{"compound": "rhombohedral AlN4Sc3", "space_group": "R-3m", "method": "PBEsol", "lattice constant a [Å]": 3.096, "lattice constant c [Å]": 30.16, "density [g/cm³]": 4.335, "mean distance to the nearest neighbour [Å]": 2.173}
{"compound": "Cu3Au-type Pt3V", "experiment": "Pt3V (I4/mmm): formation enthalpy = -110 kJ/mol (direct synthesis calorimetry at 1473 K)", "method": "LDA", "remark": "doubtful: it includes the strain energy of another functional's geometry", "formation energy [eV/atom]": -0.45}
{"compound": "MnAuP", "space_group": "P-62m", "method": "MS2", "density of states within about 0.2 eV of the Fermi level [states/eV per atom]": 0.592, "spin polarisation near the Fermi level [%]": -25.84, "largest spin moment on one atom [μB]": 3.994}
{"compound": "monoclinic Ge7Se8Sn", "space_group": "Cm", "system": "+2.4% biaxial (001) strain at constant perpendicular cell length", "method": "r²SCAN+rVV10", "remark": "doubtful: the k-points may have missed a band edge, or a crossing of bands", "mean electron effective mass [m_e]": 0.67}
{"compound": "tetragonal AuCuMg6", "space_group": "P4/mmm", "method": "EAM (force field)", "lowest optical phonon at the zone centre (negative if imaginary) [cm⁻¹]": 75.47}
{"compound": "hexagonal STe2V2", "space_group": "P-6m2", "system": "magnetic moments reversed on every other (0001) plane", "method": "PBEsol", "density of states within about 0.4 eV of the Fermi level [states/eV per atom]": 0.655, "spin polarisation near the Fermi level [%]": -28.47, "largest spin moment on one atom [μB]": 1.005, "energy relative to the ferromagnetic start [meV per V atom]": 0.01}
{"compound": "InScGaAlS6", "space_group": "R3", "method": "PBE", "remark": "doubtful", "mean electron effective mass [m_e]": 0.25}
{"compound": "hexagonal Eu5Ge5Pb", "space_group": "P-6m2", "method": "PBE+U", "largest spin moment on one atom [μB]": 6.780}
{"compound": "tetragonal BC2Hf3", "space_group": "I4/mmm", "method": "PBE", "lattice constant a [Å]": 3.330, "lattice constant c [Å]": 14.08, "density [g/cm³]": 12.13, "mean distance to the nearest neighbour [Å]": 2.303, "shortest distance from B to its first shell of neighbours [Å]": 2.355, "longest distance from B to its first shell of neighbours [Å]": 2.392}
{"compound": "monoclinic Ge2SSe3", "space_group": "C2", "system": "ε = +1.6% along [001], all other strain components zero", "method": "HSE06@PBE", "theoretical band gap [eV]": 2.67}
{"compound": "orthorhombic PdSi", "space_group": "Pmmn", "system": "at a pressure of 8 GPa", "experiment": "PdSi (MnP type, Pnma) at ambient pressure: density = 7.693 g/cm³ (X-ray density)", "method": "PBE", "lattice constant a [Å]": 3.341, "lattice constant b [Å]": 3.323, "lattice constant c [Å]": 5.001, "density [g/cm³]": 8.046, "mean distance to the nearest neighbour [Å]": 2.452, "mean distance from the Pd site to its 10 nearest neighbours [Å]": 2.660}
{"compound": "trigonal HfSe4W", "space_group": "P3m1", "method": "rVV10", "density of states within about 0.2 eV of the Fermi level [states/eV per atom]": 0.323}
{"compound": "monoclinic HfO8Si3", "space_group": "C2/m", "method": "PBEsol", "mean distance from the Hf site to its 6 nearest neighbours [Å]": 2.044}
{"compound": "PtAuSn8", "space_group": "C222", "system": "-1.2% biaxial strain in the (010) plane", "method": "PBE", "theoretical band gap [eV]": 0.00}
{"compound": "tetragonal Ba2O4Ti", "space_group": "I4/mmm", "method": "PET-MAD-S 1.6 (machine-learned potential)", "elastic constant C44 [GPa]": 48.39}
{"compound": "B19 AuTi", "space_group": "Pmma", "method": "MACE-MPA-0 (machine-learned potential)", "formation energy [eV/atom]": -0.37}